{"compound": "cubic SrTiO3", "system": "P = 12 GPa", "method": "PBEsol", "cell volume per atom [Å³ per atom]": 11, "experimental value": "SrTiO3 (Pm-3m) at ambient pressure: volume 11.85 Å³/atom (diffraction)"}
{"compound": "MnFePd6", "space_group": "Fm-3m", "method": "LDA", "remark": "doubtful", "spin polarisation of the electronic states near the Fermi level [%]": -11.83}
{"compound": "trigonal Ga2Al2N3As", "space_group": "P3m1, #156", "system": "uniaxial strain ∥ [11-20]: -2%", "method": "CHGNet 0.3.0 (machine-learned potential)", "cell volume per atom [Å³ per atom]": 13}
{"compound": "monoclinic Sn5S3Se7", "space_group": "Cm, #8", "system": "(010) biaxial strain, ε = +0.8%", "method": "PET-OMat-S+D3(BJ) (machine-learned potential)", "strain energy per atom [meV per atom]": 0.689, "mean in-plane stress σ_∥ (positive = tensile) [GPa]": 0.579}
{"compound": "Sr2NbSnO6", "space_group": "P4/mmm", "method": "PW91", "cell volume per atom [Å³ per atom]": 14}
{"compound": "monoclinic HfSi3O8", "space_group": "C2/m, #12", "method": "HSE06", "calculated energy band gap [eV]": 5.4}
{"compound": "hexagonal Ca2H3AsO6", "space_group": "P-62m, #189", "method": "PBEsol", "remark": "doubtful: the cell is unstable against strain in DFT", "bulk modulus B [GPa]": 65}
{"compound": "L10 NiCu", "space_group": "P4/mmm", "method": "r2SCAN", "remark": "without LO-TO splitting", "top zone-centre optical mode [cm^-1]": 288}
{"compound": "α-Ta2C", "space_group": "P-3m1", "system": "at 15 GPa", "method": "PBE", "cell parameter a [Å]": 3.069, "cell parameter along the c axis [Å]": 4.880, "ρ [g cm⁻³]": 15.59, "mean NN distance [Å]": 2.167, "min. Ta–1NN distance [Å]": 2.167, "d_max from Ta to its first coordination shell [Å]": 2.167, "experimental value": "Ta2C (P-3m1) at ambient pressure: density 15.1 g/cm³ (298 K); Ta2C (anti-CdI2 type, P-3m1) at ambient pressure: a = 3.104, c = 4.939 Å (neutron powder diffraction)"}
{"compound": "TaWCN", "space_group": "P3m1", "method": "SevenNet-0 (machine-learned potential)", "modulus of rigidity (Hill average) [GPa]": 90.63, "polycrystalline Young's modulus (Hill) [GPa]": 247.5, "c11 [GPa]": 462.4, "c12 [GPa]": 284.9, "c13 [GPa]": 175.7, "c33 [GPa]": 559.2}
{"compound": "orthorhombic GaAlNP", "space_group": "Pmm2, #25", "system": "+1% [100] uniaxial strain, lateral dimensions fixed", "method": "MACE-MPA-0 (machine-learned potential)", "strain energy per atom [meV per atom]": 0.815, "uniaxial tensile stress (negative in compression) [GPa]": 1.698}
{"compound": "Ti4Hf4CN7", "space_group": "Amm2", "method": "MACE-MPA-0 (machine-learned potential)", "cell volume per atom [Å³ per atom]": 11}
{"compound": "monoclinic ZrSnS4", "space_group": "P2/m, #10", "system": "uniaxial strain ∥ [001]: -1%", "method": "LDA", "remark": "without LO-TO splitting", "top zone-centre optical mode [cm^-1]": 339}
{"compound": "orthorhombic ZnInAlO4", "space_group": "Imma, #74", "system": "-4.5% [010] uniaxial strain, lateral dimensions fixed", "method": "PET-OMat-S (machine-learned potential)", "strain energy per atom [meV per atom]": 20.13, "uniaxial tensile stress (negative in compression) [GPa]": -12.90}
{"compound": "tetragonal La2CoCuSb4", "space_group": "P-4m2, #115", "method": "PBEsol", "cell volume per atom [Å³ per atom]": 24}
{"compound": "monoclinic TiW", "space_group": "P2_1/m, #11", "system": "(001) biaxial strain, ε = +0.5%", "method": "EAM (force field)", "cell volume per atom [Å³ per atom]": 17}
{"compound": "ZnHgTe2", "space_group": "R3m", "system": "+2% biaxial strain in the (0001) plane", "method": "PBE", "remark": "without LO-TO splitting", "top zone-centre optical mode [cm^-1]": 163}
{"compound": "hexagonal TaB2", "method": "rSCAN", "cell volume per atom [Å³ per atom]": 9, "experimental value": "volume 8.90 Å³/atom (diffraction)"}
{"compound": "orthorhombic WNbIr2O8", "space_group": "Pmmm, #47", "method": "MACE-MPA-0 (machine-learned potential)", "cell volume per atom [Å³ per atom]": 12}
{"compound": "MnCr2VO8", "space_group": "C2/m", "method": "r2SCAN", "net spin moment [μB/atom]": 0.7}
{"compound": "IrNi5Cu2Al8", "space_group": "Cmmm", "method": "PET-OMat-S (machine-learned potential)", "cell volume per atom [Å³ per atom]": 13}
{"compound": "cubic CaCo3Ir4O12", "space_group": "Im-3, #204", "method": "r2SCAN", "net spin moment [μB/atom]": 0.2}
{"compound": "rhombohedral PtAl", "space_group": "R-3m, #166", "method": "PBE", "heat of formation [eV/atom]": -0.8, "experimental value": "PtAl (P213): formation enthalpy -47.95 kcal/mol (298 K)"}
{"compound": "InOCl", "system": "ultrathin sheet", "method": "PBE+D3(BJ)", "electron affinity (EA) [eV]": 5.1}